CuBiTe2 [#156] was studied in PW91 (remark: doubtful: it includes the strain energy of another functional's geometry), where its formation energy from the elements equals 0.0 eV per atom. In the lab, CuBiTe2 (phase not stated) shows a formation enthalpy of -61.3 kJ/mol, or -0.159 eV/atom (298 K, EMF).
Y3LuO6 [#146] was studied in PBE, where its formation energy from the elements equals -3.5 eV per atom.
TaVO5 [#107] was studied in PBEsol, where its formation energy from the elements equals -2.4 eV per atom.
Within PBEsol, GeSi5C6 [P31m] is found to have a formation energy from the elements of -0.1 eV per atom.
CuAl5 [#123] was studied in MACE-MPA-0 (machine-learned potential), where its formation energy from the elements equals -0.1 eV per atom.
Within LDA, cubic perovskite PbSnO3 [Pm-3m] (started as Pm-3m) is found to have a formation energy from the elements of -1.7 eV per atom.
Within r²SCAN, RuCoNiGe6 [#156] (remark: doubtful: it includes the strain energy of another functional's geometry) is found to have a formation energy from the elements of -0.1 eV per atom.
Nb2F [#69] was studied in PBEsol, where its formation energy from the elements equals -0.9 eV per atom.
Within PBE, B2 NiSi [#221] is found to have a formation energy from the elements of -0.3 eV per atom. When NiSi (Pnma) is measured, the formation enthalpy is -86.3 kJ/mol, or -0.447 eV/atom.
CoNi3Si4 [#6] was studied in LDA (remark: doubtful: it includes the strain energy of another functional's geometry), where its formation energy from the elements equals -0.6 eV per atom.
Ti3GaN4 [#221] was studied in rSCAN (remark: doubtful: it includes the strain energy of another functional's geometry), where its formation energy from the elements equals -1.4 eV per atom.
ordered PbS0.6Se0.4 [#44] was studied in MACE-MPA-0 (machine-learned potential), where its formation energy from the elements equals -0.6 eV per atom.
Within PBE+U, Ba6TiV5O18 [P1] is found to have a formation energy from the elements of -3.0 eV per atom.
Ga4Br7 [#166] was studied in PBEsol, where its formation energy from the elements equals -0.8 eV per atom.
Within SevenNet-l3i5 (machine-learned potential), Ru3Pd2Ge2Si3 [#65] (remark: doubtful: it relaxed to a cell whose proportions differ from the given one's by over 8%) is found to have a formation energy from the elements of -0.4 eV per atom.
Within PBEsol, MoZrS4 [#65] is found to have a formation energy from the elements of -0.9 eV per atom.
Within MACE-MPA-0 (machine-learned potential), CoRu [#194] is found to have a formation energy from the elements of 0.2 eV per atom.
Within PBE+D3(BJ), Cd2AsI [#160] is found to have a formation energy from the elements of -0.3 eV per atom.
Within MACE-MPA-0 (machine-learned potential), Sn2HfZrO6 [Fm-3m] is found to have a formation energy from the elements of -2.5 eV per atom.
Within r²SCAN, La2LuInO6 [#146] is found to have a formation energy from the elements of -3.2 eV per atom.
LiBiO3 [R-3c] was studied in SevenNet-l3i5 (machine-learned potential), where its formation energy from the elements equals -1.2 eV per atom.
Ti2Pt2S7Se [Cm] was studied in PET-OMat-S (machine-learned potential), where its formation energy from the elements equals -0.8 eV per atom.
Within PBEsol, FeTaO4 [#22] is found to have a formation energy from the elements of -2.2 eV per atom.
GeTiO4 [Cmmm] was studied in PBEsol, where its formation energy from the elements equals -2.5 eV per atom.